Calculations on orthorhombic Zn₂MgO₃ (Cmc2₁) with HSE06+D3 yield a formation enthalpy of -1.96 eV atom⁻¹.
With r²SCAN+rVV10, we obtain for tetragonal Ta₄GeTe (P4/nmm) a formation enthalpy of -0.06 eV atom⁻¹.
With r2SCAN, we obtain for trigonal YNa₇SeS (P3m1) a formation enthalpy of -0.77 eV atom⁻¹.
With r²SCAN+U, we obtain for hexagonal Nb₅CuLi₄O₁₀ (P6̄m2) a formation enthalpy of -2.54 eV atom⁻¹.
With r²SCAN+rVV10, we obtain for TlAgMn3Te4 (Ima2) a formation enthalpy of -0.44 eV atom⁻¹.
With r²SCAN+rVV10, we obtain for rhombohedral Ga₇Te₁₀ (R32) a formation enthalpy of -0.39 eV atom⁻¹. Experimentally, it has a formation enthalpy of -958 kJ/mol (relying on a tabulated enthalpy of Ga₂Te₃, at 298 K, by the electromotive force method).
With r²SCAN+rVV10, we obtain for NaSbTeO6 (P321) a formation enthalpy of -1.50 eV atom⁻¹.
With optB86b-vdW, we obtain for hexagonal Cd₂Ti (P6/mmm) a formation enthalpy of 0.07 eV atom⁻¹.
With r²SCANh, we obtain for Sr3WO6 (Cc) a formation enthalpy of -2.98 eV atom⁻¹.
Calculations on orthorhombic PdTlTe (Pnma) with r2SCAN yield a formation enthalpy of -0.27 eV atom⁻¹.
Calculations on rhombohedral Tc₇OsN₄ (R3m) with r2SCAN yield a formation enthalpy of -0.13 eV atom⁻¹.
With r2SCAN, we obtain for ZrTiN2 (R-3m) a formation enthalpy of -1.89 eV atom⁻¹.
With r²SCAN+rVV10, we obtain for tetragonal In₂Mg (P4/nmm) a formation enthalpy of -0.04 eV atom⁻¹.
With r2SCAN, we obtain for Pb2Sb2O7 (Ima2) a formation enthalpy of -1.50 eV atom⁻¹.
Calculations on hexagonal HfBeSe₂ (P6₃mc) with r²SCAN+rVV10 yield a formation enthalpy of -0.97 eV atom⁻¹.
Calculations on orthorhombic Ag₂BaGeS₄ (I222) with r2SCAN yield a formation enthalpy of -0.93 eV atom⁻¹.
With r2SCAN, we obtain for rhombohedral AuYO₂ (R3̄m) a formation enthalpy of -2.44 eV atom⁻¹.
Calculations on PaNbO5 (C2/m) with r2SCAN yield a formation enthalpy of -3.32 eV atom⁻¹.
Calculations on rhombohedral Nb₂ZrScN₄ (R3̄m) with PBEsol yield a formation enthalpy of -1.64 eV atom⁻¹.
With r2SCAN, we obtain for LaBi2 (C2/m) a formation enthalpy of -0.86 eV atom⁻¹.
With r²SCAN+rVV10, we obtain for orthorhombic Rb₂Te₂ (Pbam) a formation enthalpy of -1.01 eV atom⁻¹.
Calculations on GeAs2Te2 (R-3m) with r²SCAN+rVV10 yield a formation enthalpy of 0.07 eV atom⁻¹.
Calculations on rhombohedral Ga₆CaAs₆ (R3̄m) with r2SCAN yield a formation enthalpy of -0.54 eV atom⁻¹.
Calculations on monoclinic Sn₂In₄Hg₂Mn (C2/m) with r2SCAN yield a formation enthalpy of 0.04 eV atom⁻¹.
With r²SCAN+rVV10, we obtain for trigonal BiSbAs (P3̄m1) a formation enthalpy of 0.01 eV atom⁻¹.
With r2SCAN, we obtain for orthorhombic Al₂PbO₄ (Ama2) a formation enthalpy of -2.70 eV atom⁻¹.
With r2SCAN, we obtain for TiOsSi6 (R-3) a formation enthalpy of -0.03 eV atom⁻¹.
Calculations on tetragonal VMn₂O₆ (P4₂/mnm) with r²SCAN+U yield a formation enthalpy of -2.07 eV atom⁻¹.
With r2SCAN, we obtain for MgZnSiO4 (Imma) a formation enthalpy of -2.60 eV atom⁻¹.
With r²SCAN+rVV10, we obtain for orthorhombic CaAl₃NO₂F₁₂ (Cmcm) a formation enthalpy of -3.23 eV atom⁻¹.
With r2SCAN, we obtain for monoclinic TiPb₆O₈ (P2₁) a formation enthalpy of -1.63 eV atom⁻¹.
With HSE06, we obtain for orthorhombic Be₃Ca₂N₃F (Cmce) a formation enthalpy of -1.63 eV atom⁻¹.